Simulation summary

When tetragonal ZrHf3O8 (space group I-42m, no. 121) (-1% uniaxial strain along [001]) is calculated with PW91, the calculated band gap Eg is 4.3 eV.

We ran HSE06 on ferroelectric LiNbO3 (space group R3c) (+0.8% uniaxial strain along [11-20]) and found that its calculated band gap Eg is 4.9 eV. Measurements on unstrained LiNbO3 (R3c) find a band gap of 4.19 eV (ultraviolet reflectivity).

When beta-quartz germania is calculated with HSE06@PBE, the calculated band gap Eg is 5.2 eV. As measured, GeO2 (rutile, P42/mnm) has a band gap of 4.68 eV (10 K, optical absorption).

We ran LDA on Ga2AlNSb2 (space group I-4m2) and found that its calculated band gap Eg is 0.0 eV.

We ran HSE06 on a sheet of MoTe2 and found that its calculated band gap Eg is 1.6 eV.

We ran r2SCAN on rhombohedral NiCdSe2 (space group R3m, no. 160) (-0.8% biaxial strain in the (0001) plane) and found that its calculated band gap Eg is 0.0 eV.

We ran LDA on orthorhombic SiSn (space group Imm2, no. 44) (-1.2% biaxial strain in the (001) plane) and found that its calculated band gap Eg is 0.0 eV.

When cubic HfNF (space group F-43m, no. 216) (-1.2% uniaxial strain along [111]) is calculated with r²SCAN+D3(BJ)-ATM, the calculated band gap Eg is 4.4 eV.

We ran LDA on monoclinic NbTa3O10 (space group Pm, no. 6) (+1.6% biaxial strain in the (001) plane) and found that its calculated band gap Eg is 2.1 eV.

We ran GLLB-SC on hexagonal LiCs5Se3 (space group P-62m, no. 189) (at 2 GPa) and found that its calculated band gap Eg is 4.1 eV.

We ran HSE06@PBE on orthorhombic Mo3WS8 (space group Pmm2, no. 25) (+2% biaxial strain in the (010) plane) and found that its calculated band gap Eg is 1.1 eV.

When hexagonal AlGaCr4C2 (space group P-6m2, no. 187) (+1% biaxial strain in the (0001) plane) is calculated with PBEsol, the calculated band gap Eg is 0.0 eV.

When trigonal Sn2BrI3 (space group P3m1, no. 156) is calculated with BLYP+D3, the calculated band gap Eg is 1.9 eV.

When YInF6 (space group P4/mmm) (+1.5% biaxial strain in the (110) plane, other dimensions held) is calculated with PBEsol, the calculated band gap Eg is 4.1 eV.

We ran HSE06@PBE on trigonal Zn2CdS3 (space group P3m1, no. 156) and found that its calculated band gap Eg is 2.5 eV.

We ran PBE+D3(BJ) on orthorhombic silicon disulfide (space group Ibam, no. 72) (at 8 GPa) and found that its calculated band gap Eg is 2.1 eV.

When hexagonal Co2Pb9Ca (space group P6/mmm, no. 191) is calculated with PBEsol, the calculated band gap Eg is 0.0 eV.

We ran GW (G0W0@PBEsol) on niobium iron antimonide half-Heusler (+1.5% uniaxial strain along [001]) and found that its calculated band gap Eg is 0.3 eV. As measured, unstrained NbFeSb (F-43m) has a band gap of 0.41 eV (room-temperature FTIR reflectance).

We ran HSE06@PBE on SnSi5C6 (space group P3m1) (+4.5% uniaxial strain along [0001]) and found that its calculated band gap Eg is 1.4 eV.

When berndtite (tin disulfide) (space group P-3m1, no. 164) (-1% biaxial strain in the (0001) plane) is calculated with GW (G0W0@PBE), the calculated band gap Eg is 2.2 eV. Measurements on unstrained SnS2 (P-3m1) find a band gap of 2.2 eV (298 K, direct).

When tetragonal hafnium titanate (space group I-4m2, no. 119) (-3% biaxial strain in the (100) plane, other dimensions held) is calculated with r²SCAN+rVV10, the calculated band gap Eg is 2.6 eV. Experiment gives HfTiO4 (orthorhombic, Pbcn) an optical gap of 3.42 eV (film, as deposited, indirect allowed transition, XPS Hf:Ti 0.48:0.52, optical absorption).

When defect chalcopyrite zinc gallium selenide (+1% biaxial strain in the (001) plane) is calculated with HSE06@PBE, the calculated band gap Eg is 2.4 eV. Measurements on unstrained ZnGa2Se4 (defect chalcopyrite, I-4) find a band gap of 2.2 eV (298 K, approximate).

We ran WC on monoclinic Ni3PdGeSi3 (space group Pm, no. 6) and found that its calculated band gap Eg is 0.0 eV.

When trigonal MoW2NbTe8 (space group P3m1, no. 156) (at 4 GPa) is calculated with LDA, the calculated band gap Eg is 0.0 eV.

We ran optB88-vdW on monoclinic SnSiS2Se2 (space group C2, no. 5) (+4.5% biaxial strain in the (001) plane) and found that its calculated band gap Eg is 1.6 eV.

We ran HSE06@PBE on trigonal GaInN2 (space group P3m1, no. 156) (+1% uniaxial strain along [0001], other dimensions held) and found that its calculated band gap Eg is 1.2 eV. Experimentally, In0.5Ga0.5N (alloy, wurtzite, P63mc) has a band gap of 1.75 eV (film, 295 K, optical absorption).

When CuAlSiSe4 (space group I-4) is calculated with PBEsol, the calculated band gap Eg is 1.6 eV.

When orthorhombic Al7Co3Ti6 (space group Pmm2, no. 25) (at 15 GPa) is calculated with WC, the calculated band gap Eg is 0.0 eV.

We ran r2SCAN on ErCoGa5 (space group P4/mmm) and found that its calculated band gap Eg is 0.0 eV.

When GaAl2P3 (space group P3m1) is calculated with HSE06@PBE, the calculated band gap Eg is 2.3 eV.

When tetragonal TiSnPb2O6 (space group P4mm, no. 99) (-1.5% biaxial strain in the (001) plane) is calculated with HSEsol, the calculated band gap Eg is 3.1 eV.

We ran PBE+D3 on Mg4CBr4 (space group I4/mmm) (at 6 GPa) and found that its calculated band gap Eg is 1.4 eV.